When the (100) surface of AgPtO2 [P2/m] is calculated with r2SCAN meta-GGA (remark: may be polar), the specific surface energy is 0.95 J/m^2. We ran r²SCAN+rVV10 on orthorhombic lanthanum dititanate [Cmc2₁, orthorhombic] and found that its mean atomic volume is 12.5 A^3/atom. Experimentally, La2Ti2O7 (P21) has a volume of 12.65 Å³/atom (diffraction). When Y₄TaN₅(001) [I4, tetragonal] is calculated with r2SCAN meta-GGA, the specific surface energy is 1.12 J/m^2. When distrontium stannate [P4₂/ncm, tetragonal] is calculated with r2SCAN meta-GGA, the shear modulus μ is 57 GPa and the elastic modulus is 148 GPa.